| compound | space group | case | functional | remark | result | observed |
|---|---|---|---|---|---|---|
| Mg1 O6 Zn5 | P31m, no. 157 | - | MACE-MPA-0+D3(BJ) (machine-learned potential) | - | K0 139 GPa | - |
| Fe1 Mn1 Ni1 (11-20) surface | P3m1, no. 156 | 6.1 Å thick | LDA | doubtful: a missing or small moment may come from starting with too little spin, or none | work function φ 4.77 eV | - |
| 4H-germanium (0001) surface | P6_3/mmc, no. 194 | hydrogen-terminated film, 20.0 Å thick | PBE | - | surface energy γ relative to the bulk crystal and gas-phase H2 0.241 J/m^2 | - |
| C2 Mo1 Si1 | P6_3mc, no. 186 | neutral C self-interstitial, 32 atoms/cell | PBE | - | largest atomic shift in the host crystal 0.153 Å | - |
| zinc-blende gallium monoarsenide | - | As-site Sn, sublattice concentration 1/16 | PBE+D3 | doubtful: it includes the strain energy of another functional's geometry | energy of substitution 1.42 eV | - |
| PdAu | R-3m | (11-20) surface, 7.0 Å film | LDA | - | average nearest-neighbour interatomic distance 2.703 Å; film thickness (nucleus to nucleus) 5.531 Å; shortest interatomic distance 2.653 Å | - |
| Ir1 Mn1 Si1 (010) surface | Pnma, no. 62 | 5.8 Å thick | PET-OMat-S (machine-learned potential) | - | E_surf 2.21 J/m^2 | - |
| zinc-blende indium monoarsenide | - | neutral In monovacancy, 32 atoms/cell | PBE | doubtful | net spin magnetic moment per cell 0.000 Bohr magnetons; maximum atom-resolved spin moment 0.000 Bohr magnetons | - |
| Pb3 Se1 Sn2 Te4 (100) surface | I4mm, no. 107 | 8.9 Å thick | HSE06 | - | calculated bandgap 0.82 eV | - |
| alpha-germanium(II) selenide | Pnma, no. 62 | - | rVV10 | - | volume per atom 25.0 Å^3/atom | volume 22.91 Å³/atom (diffraction) |
| ordered Mg0.5Zn0.5Se (110) surface | P4/mmm, no. 123 | 10.9 Å thick | PBE | doubtful | DOS within ~0.2 eV of EF 0.067 states/eV per atom | - |
| Pt5Rh3 | I4/mmm | neutral Pt vacancy (next to 8 Pt and 4 Rh), under -0.5% of biaxial strain in the (001) plane, 32-atom cell, Rh-rich | PET-OMAD-S (machine-learned potential) | - | energy of formation 1.19 eV | - |